{"formula": "Li4HfCO6", "sg": "C2", "xc": "MACE-MPA-0 (machine-learned potential)", "volume [Å³/atom]": 11.5}
{"formula": "orthorhombic AlTaO₄", "sg": "Cmc2₁", "case": "under an applied pressure of 10 GPa", "experiment": "AlTaO4 (C2/m) at ambient pressure: volume = 11.73 Å³/atom (diffraction)", "xc": "PBEsol", "volume [Å³/atom]": 11.1}
{"formula": "tetragonal ordered Sc₀.₅Al₀.₅YN₂", "sg": "P-42m", "xc": "PBEsol", "hole mass (harmonic mean over directions) [m_e]": 1.268}
{"formula": "trigonal ordered WS₀.₅Se₁.₅", "sg": "P3m1", "xc": "PBE0", "calculated smallest direct gap [eV]": 2.484}
{"formula": "trigonal BaAlSiH", "sg": "P3m1", "case": "(0001)-plane biaxial strain: -0.5%", "xc": "revPBE", "volume [Å³/atom]": 21.6}
{"formula": "tetragonal ordered Hf₀.₇₅Ti₀.₂₅O₂", "sg": "I-42m", "case": "under an applied pressure of 16 GPa", "xc": "PBE", "calculated smallest direct gap [eV]": 3.589}
{"formula": "orthorhombic Ca₂OF₂", "sg": "Cmmm", "xc": "PBEsol", "remark": "doubtful", "hole mass (harmonic mean over directions) [m_e]": 2.550}
{"formula": "orthorhombic AlB₂P₃", "sg": "Amm2", "xc": "LDA", "remark": "doubtful: it includes the strain energy of another functional's geometry", "formation energy [eV/atom]": 0.15}
{"formula": "monoclinic ordered W₀.₅Mo₀.₅Ge₀.₅Si₁.₅", "sg": "Pm", "case": "+2% (001) biaxial strain, out-of-plane dimension fixed", "xc": "optB88-vdW", "density of states within about 0.4 eV of the Fermi level [states/eV per atom]": 0.158}
{"formula": "orthorhombic TiGeO₄", "sg": "Pmn2₁", "xc": "PBEsol", "formation energy [eV/atom]": -2.47}
{"formula": "monoclinic ordered Cd₀.₂₅Zn₀.₇₅O", "sg": "C2/m", "xc": "LDA", "mean distance from the Cd site to its 6 nearest neighbours [Å]": 2.266}
{"formula": "rhombohedral In₂Al₃NP₄", "sg": "R3m", "xc": "GFN1-xTB (tight binding)", "bulk modulus [GPa]": 68}
{"formula": "cubic SrBr₂", "sg": "Fm-3m", "case": "using the SrCl₂ cell parameters", "xc": "PBE", "shear modulus (Hill average) [GPa]": 14.21, "Young's modulus (Hill average) [GPa]": 39.32, "elastic constant C11 [GPa]": 96.98, "elastic constant C12 [GPa]": 35.95, "elastic constant C44 [GPa]": 8.04}
{"formula": "monoclinic ordered Mg₀.₅Zn₀.₅GeO₃", "sg": "Cm", "xc": "PBEsol", "volume [Å³/atom]": 11.0}
{"formula": "tetragonal Ti₅AlI₂", "sg": "I4/mmm", "case": "uniaxial strain ∥ [001]: -3%", "xc": "PBE+D3(BJ)", "energy relative to the unstrained cell [meV/atom]": 3.554, "uniaxial stress, positive in tension [GPa]": -1.637}
{"formula": "rhombohedral CaCo₄O₈", "sg": "R-3m", "xc": "optB86b-vdW", "net magnetic moment [μB/atom]": 0.16}
{"formula": "rhombohedral CuHFCl", "sg": "R3m", "xc": "PET-MAD-S 1.6+D3(BJ) (machine-learned potential)", "volume [Å³/atom]": 17.0}
{"formula": "trigonal PbGeCSi", "sg": "P3m1", "case": "under an applied pressure of 6 GPa", "xc": "rev-vdW-DF2", "volume [Å³/atom]": 18.7}
{"formula": "tetragonal ordered BaHf₀.₅Zr₀.₅P₂", "sg": "P4mm", "case": "(001)-plane biaxial strain: -1%", "xc": "PET-OMAD-S (machine-learned potential)", "energy relative to the unstrained cell [meV/atom]": 2.361, "mean in-plane stress, positive in tension [GPa]": -1.395}
{"formula": "monoclinic Ru₂RhAl", "sg": "P2/m", "case": "under an applied pressure of 5 GPa", "xc": "PBE", "volume [Å³/atom]": 13.7}
{"formula": "Zr2Ti3N5", "sg": "C2/m", "case": "at 4.5 GPa", "xc": "PBEsol", "volume [Å³/atom]": 10.2}
{"formula": "Ir2GeSi", "sg": "P21", "case": "+1.5% biaxial strain in the (001) plane, other dimensions held", "xc": "PBE", "mean distance to the nearest neighbour [Å]": 2.533, "shortest distance from Ge to its first shell of neighbours [Å]": 2.522, "longest distance from Ge to its first shell of neighbours [Å]": 3.083}
{"formula": "W2MoS4Se2", "sg": "P3m1", "xc": "LDA", "calculated smallest direct gap [eV]": 1.450}
{"formula": "body-centered cubic V", "experiment": "volume = 13.85 Å³/atom (diffraction)", "xc": "PBEsol", "volume [Å³/atom]": 13.0}
{"formula": "Ti2CoCu", "sg": "P4/mmm", "case": "-1% biaxial strain in the (100) plane", "xc": "PBEsol", "net magnetic moment [μB/atom]": 0.09}
{"formula": "monoclinic Co₉Ag₂Cu", "sg": "Pm", "xc": "PBEsol", "volume [Å³/atom]": 11.6}
{"formula": "hexagonal Si₃P₄", "sg": "P6₃", "xc": "PBE", "remark": "doubtful: the gap is so narrow that the bands may be inverted", "hole mass (harmonic mean over directions) [m_e]": 0.524}
{"formula": "tetragonal SnCSi₁₄", "sg": "P-42m", "xc": "GFN1-xTB (tight binding)", "bulk modulus [GPa]": 94}
{"formula": "tetragonal TaRu", "sg": "P4/mmm", "case": "(110)-plane biaxial strain: +2%", "xc": "PBE", "density of states within about 0.2 eV of the Fermi level [states/eV per atom]": 0.996, "mean Fermi velocity [10⁵ m/s]": 5.001, "energy relative to the unstrained cell [meV/atom]": 10.94, "mean in-plane stress, positive in tension [GPa]": 5.219}
{"formula": "monoclinic Ru₃NiSi₄", "sg": "Pm", "xc": "SevenNet-0 (machine-learned potential)", "bulk modulus [GPa]": 186}
{"formula": "tetragonal AgZn", "sg": "P4/mmm", "xc": "PBEsol", "density of states within about 0.2 eV of the Fermi level [states/eV per atom]": 0.242, "mean Fermi velocity [10⁵ m/s]": 14.34}
{"formula": "thortveitite (Sc2Si2O7)", "sg": "C2/m", "case": "-3% biaxial strain in the (001) plane, other dimensions held", "xc": "SevenNet-l3i5 (machine-learned potential)", "energy relative to the unstrained cell [meV/atom]": 24.86, "mean in-plane stress, positive in tension [GPa]": -11.79}